DFT results

Crystal & Symmetry & Case & measured & Functional & Result \\
\hline
2H-silicon carbide & - & at 20 GPa & SiC (4H, P63mc): electron mobility 1000 cm²/(V s) (along c, 298 K, light doping, 1e14 cm-3); SiC (4H, P63mc) at ambient pressure: hole mobility 120 cm²/(V s) (in the basal plane, 298 K), hole mobility 120 cm²/(V s) (along c, 298 K); SiC (6H, P63mc) at ambient pressure: electron mobility 400 cm²/(V s) (in the basal plane); SiC (phase not stated) at ambient pressure: hole mobility 115 cm²/(V s); SiC (α) at ambient pressure: electron mobility 400 cm²/(V s) (300 K, pure material, phonon-limited) & PBEsol on HSE06 bands + SOC & electron mobility averaged over all directions at 300 K 1550 cm2/V·s; μ$_n$ (⊥ c, T = 300 K) 1410 cm2/V·s; electron mobility parallel to c at 300 K 1828 cm2/V·s; hole mobility μ$_h$ at 300 K (averaged over directions) 108.6 cm2/V·s; in-plane (ab) hole mobility at 300 K 115.3 cm2/V·s; out-of-plane (c-axis) hole mobility at 300 K 94.98 cm2/V·s \\
Lu & P63/mmc & - & - & PBEsol & bulk resistivity × MFP, basal plane 13.49 10⁻¹⁶ Ω m²; ρλ along the c-axis 5.860 10⁻¹⁶ Ω m² \\
Ta$_2$RhAl$_5$ & P4/mmm & constrained to the W$_2$RhAl$_5$ lattice & - & r2SCAN & density of states within about 0.2 eV of the Fermi energy 0.497 states/eV per atom \\
rock salt scandium monoselenide & Fm$\bar{3}$m & - & a = 5.398 Å (NaCl type, 298 K) & PBEsol & mass per unit volume 5.245 g cm⁻³; average nearest-neighbour interatomic distance 2.697 Å; unit-cell parameter a 5.394 Å; average Sc-site bond length (6 nearest neighbors) 2.697 Å \\
NiAs-type NiTe & P63/mmc & - & - & LDA & density of states within about 0.2 eV of the Fermi energy 0.611 states/eV per atom; average v$_F$ 4.824 10⁵ m/s \\
rutile magnesium fluoride & - & - & volume 10.87 Å³/atom (diffraction) & WC & average volume per atom 11.1 A^3/atom \\
rock salt strontium sulfide & Fm$\bar{3}$m & - & smallest direct gap 4.83 eV (NaCl structure, 2 K, at X) & LDA & calculated minimum direct band gap 3.077 eV \\
2H-tin disulfide & - & +1.5% (0001) biaxial strain & - & r2SCAN+rVV10 & average electron effective mass 0.43 m_0 \\
hexagonal lithium phosphide & - & -1% (0001) biaxial strain & unstrained Li3P (P63/mmc): volume 14.63 Å³/atom (167 K, diffraction) & PET-OMat-S (machine-learned potential) & average volume per atom 14.3 A^3/atom \\
BaGeF$_6$ (barium hexafluorogermanate) & R$\bar{3}$m & - & volume 13.63 Å³/atom (diffraction) & PET-OMAD-S (machine-learned potential) & average volume per atom 13.8 A^3/atom \\
ordered InP$_{0.5}$Sb$_{0.5}$ & R$\bar{3}$m & - & - & r2SCAN & density of states within about 0.2 eV of the Fermi energy 0.449 states/eV per atom; average v$_F$ 7.850 10⁵ m/s; G$_{VRH}$ 26.58 GPa; E$_{Hill}$ 70.25 GPa; C11 100.7 GPa; C12 51.47 GPa \\
Zn2SSe & P-4m2 & +1.5% biaxial strain in the (001) plane & - & PBEsol on HSE06 bands + SOC & electron mobility averaged over all directions at 300 K 525.6 cm2/V·s; average electron mobility in the strained plane at 300 K 524.2 cm2/V·s; out-of-plane electron mobility at 300 K under in-plane strain 528.5 cm2/V·s; hole mobility μ$_h$ at 300 K (averaged over directions) 59.37 cm2/V·s; average μ$_h$ in the strain plane at 300 K 58.99 cm2/V·s; hole mobility perpendicular to the strained plane at 300 K 60.13 cm2/V·s \\